perovskite ScLaO3 was studied in PET-OMAD-S+D3(BJ) (machine-learned potential), where its volume per atom equals 13.1 Å³ per atom. In the lab, it shows a volume of 13.31 Å³/atom (diffraction).
Within r²SCAN, In4Ga2P3As3 (Pmm2) is found to have a directional harmonic mean hole mass ⟨1/m_h*⟩⁻¹ of 0.124 m_0.
AgCuAl2 (R3m) was studied in OFR2 (remark: doubtful), where its ⟨v_F⟩ equals 7.546 10⁵ m/s.
Within HSE, tetragonal AlPd2Nb (No. 123) (under 4 GPa) is found to have a density of electronic states g(E) within roughly 0.2 eV on either side of the Fermi level of 0.476 states/eV per atom and a ⟨v_F⟩ of 5.682 10⁵ m/s.
tetragonal CdGeBi2 (No. 122) was studied in PBEsol+D3(BJ), where its density of electronic states g(E) within roughly 0.2 eV on either side of the Fermi level equals 0.140 states/eV per atom.
Within MACE-MPA-0 (machine-learned potential), YNbO4 (I41/amd) is found to have a G_Hill of 27.54 GPa, a Young's modulus E in the Hill approximation of 76.87 GPa, a C11 of 215.0 GPa, a C12 of 74.15 GPa, a C13 of 76.35 GPa and a C33 of 224.1 GPa.
tetragonal CaKSb (No. 129) was studied in PET-MAD-S 1.6 (machine-learned potential), where its volume per atom equals 38.8 Å³ per atom.
WZ InP ((10-10) biaxial strain, ε = -1.5%) was studied in GGA-PBEsol, where its volume per atom equals 24.9 Å³ per atom. Experiment gives unstrained InP (F-43m) a volume of 25.41 Å³/atom (diffraction).